First-principles data

[HSE06+D3] anglesite (PbSO4) (remark: D3 may have made this false): E_f = -1.55 eV atom⁻¹; vs observed: formation enthalpy = -920 kJ/mol, or -1.59 eV/atom (orthorhombic)
[RPBE] BaTi5O11 (P2_1/c): E_f = -2.91 eV atom⁻¹
[vdW-DF2] spinel CdFe2O4 (Fd-3m): E_f = -1.41 eV atom⁻¹; vs observed: formation enthalpy = -1069.8 kJ/mol
[RPBE] cubic perovskite KTaO3: E_f = -2.47 eV atom⁻¹; vs observed: formation enthalpy = -1408 kJ/mol (perovskite, powder, calorimetry)
[revPBE] Gd5Si3 (P63/mcm): E_f = -0.67 eV atom⁻¹
[DFT (PBE)] zinc-blende AlP: E_f = -0.63 eV atom⁻¹; vs observed: formation enthalpy = -0.8628 eV/atom (single crystal, 298 K)
[DFT (r2SCAN)] SbF3 (Ama2): E_f = -2.48 eV atom⁻¹; vs observed: formation enthalpy = -915.5 kJ/mol (orthorhombic, 298 K)
[r2SCAN+D4] alpha-WCl6: E_f = -1.11 eV atom⁻¹; vs observed: formation enthalpy = -602.5 kJ/mol (298 K)
[MS2] Ag7AsS6 (P2_13): E_f = -0.03 eV atom⁻¹; vs observed: formation enthalpy = -201 kJ/mol, or -0.149 eV per atom (by electromotive force measurements)
[r2SCANh] Na3Sn2ClF6 (R-3c): E_f = -2.59 eV atom⁻¹
[BEEF-vdW] PbBi2S4 (Pnma) (remark: it relaxed far from the starting structure): E_f = -0.44 eV atom⁻¹
[r2SCAN+rVV10] YbAl2 (Fd-3m): E_f = -0.50 eV atom⁻¹
[r2SCAN-L] Ba6SbB3S12 (P2_1/c): E_f = -1.60 eV atom⁻¹
[BLYP] alpha-NiS (P63/mmc): E_f = -0.21 eV atom⁻¹; vs observed: formation enthalpy = -92.8 kJ/mol (NiAs type, 298 K)
[HSEsol] Ca4Al6WO16 (I-43m): E_f = -3.07 eV atom⁻¹
[SCAN] Ba2ZnWO6 (Fm-3m): E_f = -2.70 eV atom⁻¹